## zinc-blende CdSe (No. 216)
DFT (PBE) results
ρ: 5.337 g/cm³
mean NN distance: 2.684 Å
a: 6.199 Å
average distance from the Se site to its 4 nearest neighbors: 2.684 Å
experiment: density = 5.74 g/cm³ (zincblende, 300 K), a = 6.05 Å (sphalerite, 298 K)

## YLaO3 (P3m1)
DFT (r2SCAN) results
ρ: 6.112 g/cm³
mean NN distance: 2.329 Å
a: 3.801 Å
lattice parameter c: 5.990 Å
average distance from the La site to its 4 nearest neighbors: 2.400 Å

## K2NbBiO6 (No. 225)
DFT (PBEsol) results
ρ: 5.836 g/cm³
mean NN distance: 2.169 Å
a: 8.152 Å
average distance from the K site to its 3 nearest neighbors: 2.883 Å

## HfSi2 (No. 191)
DFT (r2SCAN) results
ρ: 8.041 g/cm³
mean NN distance: 2.513 Å
a: 4.021 Å
lattice parameter c: 3.462 Å
min. NN distance for Hf: 2.896 Å
experiment: HfSi2 (Cmcm): density = 8.04 g/cm³

## GaSc3AlN5 (No. 8)
DFT (r2SCAN) results
ρ: 4.772 g/cm³
mean NN distance: 2.121 Å
a: 10.18 Å
unit-cell parameter b: 3.085 Å
lattice parameter c: 7.590 Å
lattice angle β of the conventional cell: 118.2 deg

## MnBO3 (No. 167)
DFT (PBE) results
ρ: 4.104 g/cm³
mean NN distance: 1.521 Å
a: 4.653 Å
lattice parameter c: 14.73 Å
average distance from the Mn site to its 6 nearest neighbors: 2.047 Å

## LiCuHgI4 (No. 16)
DFT (PBE) results
ρ: 4.998 g/cm³
mean NN distance: 2.704 Å
a: 6.316 Å
unit-cell parameter b: 6.387 Å
lattice parameter c: 6.413 Å
average distance from the Li site to its 4 nearest neighbors: 2.797 Å

## ErMg2 Laves phase
DFT (PBEsol) results
ρ: 4.574 g/cm³
mean NN distance: 3.166 Å
a: 6.074 Å
lattice parameter c: 9.812 Å
average distance from the Er site to its 16 nearest neighbors: 3.585 Å
experiment: a = 6.004 Å (MgZn2 type)

## CdZnNb2S7 (No. 5)
DFT (PBEsol) results
ρ: 3.830 g/cm³
mean NN distance: 2.289 Å
a: 7.466 Å
unit-cell parameter b: 10.77 Å
lattice parameter c: 6.408 Å
lattice angle β of the conventional cell: 98.37 deg

## MoSiC2 (No. 186), ordered P3m1 structure with 50% unlike-atom pairs
DFT (PBE) results
ρ: 5.234 g/cm³
mean NN distance: 1.940 Å

## Ge2SSe (P4/mmm)
DFT (PBE) results
ρ: 4.961 g/cm³
mean NN distance: 2.778 Å
a: 3.929 Å
lattice parameter c: 5.558 Å
average distance from the Ge site to its 6 nearest neighbors: 2.778 Å

## HfO2 (No. 152)
DFT (PBEsol) results
ρ: 4.793 g/cm³
mean NN distance: 1.936 Å
a: 6.128 Å
lattice parameter c: 6.728 Å
average distance from the Hf site to its 4 nearest neighbors: 1.936 Å
experiment: HfO2 (phase not stated): density = 10.2 g/cm³

## Ag (No. 166)
DFT (PBEsol) results
ρ: 10.74 g/cm³
mean NN distance: 2.863 Å
a: 2.870 Å
lattice parameter c: 21.03 Å
min. NN distance for Ag: 2.863 Å
experiment: Ag (cubic close-packed, Fm-3m): density = 10.5 g/cm³

## MgO (Fm-3m), +2.4% biaxial strain in the (001) plane
DFT (PBEsol) results
ρ: 3.470 g/cm³
mean NN distance: 2.076 Å
minimum first-shell coordination distance d_min of O: 2.076 Å
longest O bond length in the first coordination shell: 2.155 Å
(001) out-of-plane strain: -1.375 %
experiment: unstrained MgO (magnesia, Fm-3m): density = 3.58 g/cm³

## NbSbCl (No. 156)
PBE+D3(BJ) results
ρ: 6.412 g/cm³
mean NN distance: 2.661 Å
a: 3.168 Å
lattice parameter c: 7.451 Å
average distance from the Nb site to its 3 nearest neighbors: 2.509 Å

## PdSb2 (Pa-3), -1% uniaxial strain along [110]
DFT (PBEsol) results
ρ: 8.637 g/cm³
mean NN distance: 2.667 Å
minimum first-shell coordination distance d_min of Pd: 2.662 Å
longest Pd bond length in the first coordination shell: 2.680 Å
mean ε_trans: 0.381 %
experiment: unstrained PdSb2 (pyrite, Pa-3): density = 8.625 g/cm³ (298 K)

## TiSSe (No. 187)
PBE+D3(BJ) results
ρ: 4.484 g/cm³
mean NN distance: 2.495 Å
a: 3.377 Å
lattice parameter c: 11.92 Å
average distance from the Ti site to its 6 nearest neighbors: 2.495 Å

## MgSiSb2 (No. 122)
DFT (PBEsol) results
ρ: 4.094 g/cm³
mean NN distance: 2.642 Å
a: 6.389 Å
lattice parameter c: 11.76 Å
average distance from the Sb site to its 4 nearest neighbors: 2.700 Å

## CaGa2Se4 (No. 82)
DFT (r2SCAN) results
ρ: 4.403 g/cm³
mean NN distance: 2.484 Å
a: 6.609 Å
lattice parameter c: 8.554 Å
average distance from the Ca site to its 4 nearest neighbors: 2.969 Å
experiment: CaGa2Se4 (BaIn2Se4 type, Fddd): density = 4.68 g/cm³ (directly measured density)

## ScGaAs2 (No. 156)
DFT (PBEsol) results
ρ: 4.356 g/cm³
mean NN distance: 2.513 Å
a: 4.097 Å
lattice parameter c: 13.87 Å
average distance from the As site to its 4 nearest neighbors: 2.542 Å

## NiMg (Pm-3m)
DFT (PBEsol) results
ρ: 5.050 g/cm³
mean NN distance: 2.607 Å
a: 3.011 Å
average distance from the Mg site to its 8 nearest neighbors: 2.607 Å

## alpha-quartz GeO2 (P3221)
DFT (PBEsol) results
ρ: 4.251 g/cm³
a: 4.987 Å
lattice parameter c: 5.691 Å
experiment: density = 4.28 g/cm³ (hexagonal quartz-like), a = 4.989, c = 5.653 Å (single crystal, 295 K, single-crystal X-ray diffraction)

## Na (No. 229)
DFT (PBE) results
ρ: 1.030 g/cm³
mean NN distance: 3.638 Å
a: 4.201 Å
average distance from the Na site to its 8 nearest neighbors: 3.638 Å
experiment: density = 0.97 g/cm³ (bcc), a = 4.29 Å (bcc, 298 K)

## CuAl (No. 156)
DFT (PBEsol) results
ρ: 5.562 g/cm³
mean NN distance: 2.535 Å
a: 2.746 Å
lattice parameter c: 8.279 Å
average distance from the Cu site to its 12 nearest neighbors: 2.640 Å
experiment: CuAl (η, C2/m): density = 5.31 g/cm³